Computed values

Formula	Symmetry	Case	Method	Calculated band-gap energy [eV]	lab value
CdMg2CuO4	Pm	-	GGA-PBEsol	0.00	-
BiVSe<sub>4</sub>	Cmcm	with the lattice vectors of BiPSe<sub>4</sub>	r²SCAN	0.27	-
Bi<sub>2</sub>InSbTe<sub>6</sub>	-	nanosheet	HSE06@PBE	0.69	-
PbSO4	Pmn21	-	HSE03	5.27	-
InGa2AlAs4	Cm	-	HSE06@PBE	1.28	-
niobium phosphide	I4<sub>1</sub>md	+2.25% biaxial strain parallel to (001)	r²SCAN	0.00	unstrained NbP (non-centrosymmetric tetragonal, I41md): band gap = 0 eV (metallic, no gap)
PdReTe4	P-3m1	at 1.5 GPa	rev-vdW-DF2	0.00	-
NaSbSe<sub>2</sub>	P2/c	-	HSE06@PBE	1.25	NaSbSe2 (Fm-3m): band gap = 1.3 eV (298 K, approximate)